Calculated properties

trigonal ordered Mg$_{0.5}$Zn$_{0.5}$O [P3m1, #156], -4.5% (0001) biaxial strain by SevenNet-l3i5 (machine-learned potential) -> V/N 11.7 A^3/atom
GeSi7C8 [P3m1] by RPBE -> conduction-band effective mass 0.34 m₀
CuAu-ordered Al$_{0.5}$Ga$_{0.5}$N, +2% biaxial strain in (001), no Poisson relaxation by PET-MAD-S 1.6+D3(BJ) (machine-learned potential) (remark: without LO-TO splitting) -> highest-frequency Γ mode without LO–TO splitting 670 cm⁻¹
monoclinic LuSbAs [C2, #5] by vdW-DF-cx (remark: doubtful: it includes the strain energy of another functional's geometry) -> E$_{form}$ -0.75 eV/atom
Au7Ag3Sn2Bi3 [P3m1], at 3 GPa by optB88-vdW -> N(E) within ~0.4 eV of E$_{F}$ 0.344 states/eV per atom
trigonal HgCd$_{2}$Se$_{3}$ [P3m1, #156] by PBEsol+D3(BJ) -> bulk modulus B 63 GPa
Ta8Nb2B5 [C2/m] by r2SCAN+rVV10 -> E$_{form}$ -0.41 eV/atom
orthorhombic ordered Hf$_{0.75}$Ti$_{0.25}$O$_{2}$ [Amm2, #38] by DFT (PBEsol) -> computed E$_{g}$ 2.76 eV
TaNi2 [I4/mmm] by EAM (force field) (remark: doubtful: it relaxed to a cell whose proportions differ from the given one's by over 8%; without LO-TO splitting) -> highest-frequency Γ mode without LO–TO splitting 245 cm⁻¹
GaSb3SeTe5 [Pm] by PET-OMat-S+D3(BJ) (machine-learned potential) -> lowest zone-center optical phonon frequency (negative if imaginary) 33.31 cm⁻¹
AgBiS2 [R-3m], +1.2% uniaxial strain along [11-20] by DFT (PBEsol) -> V/N 21.3 A^3/atom [experimental value: unstrained AgBiS2 (P-3m1): volume = 22.79 Å³/atom (diffraction)]
NbMoRuCo [Pmmm] by DFT-LDA (remark: without LO-TO splitting) -> highest-frequency Γ mode without LO–TO splitting 276 cm⁻¹
HfSiC2 [P3m1] by DFT (PBEsol) -> N(E) within ~0.4 eV of E$_{F}$ 0.388 states/eV per atom
rhombohedral GaSbSe$_{2}$Te [R3m, #160] by DFT-LDA -> E$_{form}$ -0.23 eV/atom
orthorhombic Mo$_{3}$NbO$_{8}$ [C222, #21] by DFT (PBEsol) -> crystal density 5.524 g/cm³, average distance from each atom to its closest neighbor 2.000 angstrom, unit-cell parameter a 5.559 angstrom, cell parameter along the b axis 9.903 angstrom, lattice parameter c 5.556 angstrom, average nearest-neighbor distance at the 6-coordinate Mo site 2.033 angstrom
A15 GaNb$_{3}$ by MACE-MPA-0 (machine-learned potential) -> E$_{form}$ -0.21 eV/atom